Simulation summary

SevenNet-0 (machine-learned potential) predicts that monoclinic Ba$_2$LaNbO$_6$ [No. 12] has an atomic volume of 16.7 Å3/atom. As measured, it has a volume of 16.10 Å³/atom (diffraction).